First-principles data

monoclinic NaBi$_5$Ta$_4$O$_{18}$ (Cm)
functional: DFT-r2SCAN
average volume per atom: 13.5 Å3/atom

tetragonal Ni$_{34}$Re$_3$O$_{40}$ (I4/mmm)
functional: r2SCAN+U
average volume per atom: 9.6 Å3/atom

Sr2CuN2 (I4/mmm)
functional: DFT-r2SCAN
average volume per atom: 18.3 Å3/atom

monoclinic Fe$_3$Se$_4$S$_2$ (Pm)
functional: DFT-r2SCAN
average volume per atom: 15.5 Å3/atom

orthorhombic BaZn$_3$Al$_2$ (Cmcm)
functional: DFT-r2SCAN
average volume per atom: 20.5 Å3/atom

monoclinic ordered Sr$_{0.2}$Ca$_{0.8}$O (C2/m)
functional: r2SCANh
average volume per atom: 14.4 Å3/atom

tetragonal RbAuS$_2$ (P4/mbm)
functional: r2SCAN+rVV10
average volume per atom: 25.9 Å3/atom

triclinic SrSc$_2$(SeO$_3$)$_4$ (P-1)
functional: r2SCANh
average volume per atom: 15.1 Å3/atom

Ho5TeS4 (R-3m)
functional: r2SCAN+rVV10
average volume per atom: 21.7 Å3/atom

hexagonal Li2O2 (P63/mmc)
functional: HSEsol
average volume per atom: 7.8 Å3/atom
lab value: volume = 8.47 Å³/atom (diffraction)

orthorhombic YPd$_4$ (Imma)
functional: DFT-r2SCAN
average volume per atom: 17.0 Å3/atom

tetragonal SrGdBi (I4/mmm)
functional: r2SCAN+rVV10
average volume per atom: 34.6 Å3/atom